* SnGeSi10 (No. 8): HSE06@PBE calculated electronic band gap 1.01 eV
* WTiO4 (Cmmm), +2.4% uniaxial strain along [010]: GGA-PBE V/N 11.2 A^3/atom
* Ru2AsSi (No. 225): GGA-PBE E_form -0.22 eV/atom
* ordered Cd0.75Zn0.25S (No. 156): Stillinger-Weber (force field) V/N 23.4 A^3/atom
* KLaTe2 (No. 166): SevenNet-0 (machine-learned potential) V/N 39.8 A^3/atom; vs lab value: volume = 38.36 Å³/atom (diffraction)
* NaOH (Pbcm): GGA-PBEsol E_form -1.37 eV/atom; vs lab value: NaOH (rhombic, Cmcm): formation enthalpy = -425 kJ/mol, or -1.47 eV/atom (298 K)
* MnFePd6 (No. 225): GGA-PBE density of states N(E) averaged over approximately EF ± 0.2 eV 0.804 states/eV per atom, spin polarization near the Fermi level -24.95 %, VRH shear modulus G 63.84 GPa, Hill Young's modulus EH 169.1 GPa, second-order elastic constant C11 210.3 GPa, second-order elastic constant C12 136.1 GPa
* SrSnPCl (No. 160): GGA-PBEsol V/N 28.7 A^3/atom
* RhCuSbAs (No. 156): PET-OMat-S (machine-learned potential) E_form -0.18 eV/atom
* HgCdZnTe3 (No. 156): GGA-PBE density 6.169 g/cm^3, mean NN distance 2.776 Å, lattice parameter a 4.582 Å, lattice parameter c 11.27 Å, mean distance between the mercury site and the 4 closest atoms 2.853 Å
* HfSSe (No. 160), with the lattice vectors of MoSSe: PBE+D3(BJ) mean NN distance 2.520 Å, mean distance between the hafnium site and the 6 closest atoms 2.551 Å
* MgSnH3 (No. 63), with the lattice vectors of MgTiH3: GGA-PBEsol density of states N(E) averaged over approximately EF ± 0.2 eV 0.222 states/eV per atom
* MoSSe, sheet: PET-MAD-S 1.6 (machine-learned potential) average in-plane Young's modulus of the sheet 76.19 N/m
* lutetium pyrosilicate (No. 12): GGA-PBEsol bulk modulus B0 154 GPa
* CoNi2Cu3Sn2 (No. 6), -3% [100] uniaxial strain: r²SCAN density of states N(E) averaged over approximately EF ± 0.2 eV 0.584 states/eV per atom, strain energy Es 4.997 meV atom⁻¹, σ (uniaxial, tension positive) -3.796 GPa
* δ-GaSe (P63mc): PBE+D3(BJ) calculated smallest valence-to-conduction band gap at the same k-point 0.816 eV; vs lab value: GaSe (P63mc): band gap = 2.3 eV (film, 3 layers, 77 K, scanning tunnelling spectroscopy)
* Al2O3 (Pna21), +2% biaxial strain in the (001) plane, other dimensions held: r²SCAN conduction-band effective mass 0.37 m_e
* MgTi2O4 (Fd-3m), at 2.5 GPa: r²SCAN density of states N(E) averaged over approximately EF ± 0.4 eV 0.570 states/eV per atom
* BST50 (No. 123), +1% [001] uniaxial strain: GGA-PBEsol calculated smallest valence-to-conduction band gap at the same k-point 1.975 eV; vs lab value: BaSrTi2O6 (alloy, Pm-3m): smallest direct gap = 3.96 eV (film, optical transmittance)
* BaCaTi2O6 (No. 99): GGA-PBE (remark: doubtful) conduction-band effective mass 0.73 m_e
* FePd (Pm-3m): GGA-PBE (remark: not the ground state) V/N 14.2 A^3/atom
* B3 zinc oxide, +1.5% (111) biaxial strain: GGA-PBEsol lattice parameter a 4.585 Å, density 5.612 g/cm^3, mean NN distance 1.982 Å, minimum first-shell distance around Zn 1.982 Å, maximum distance from Zn to its first-shell neighbors 1.987 Å, lattice strain Δd/d0 of the (111) planes -1.308 %; vs lab value: unstrained ZnO (zinc-blende, F-43m): a = 4.47 Å; unstrained ZnO (zincite, P63mc): density = 5.6 g/cm³ (synthetic)
* ZrSiO4 (F-43m), on the lattice of GeSiO4: GGA-PBEsol calculated smallest valence-to-conduction band gap at the same k-point 5.167 eV
* Ti3Mo5N8 (No. 25): revPBE (remark: doubtful: it includes the strain energy of another functional's geometry) E_form -0.96 eV/atom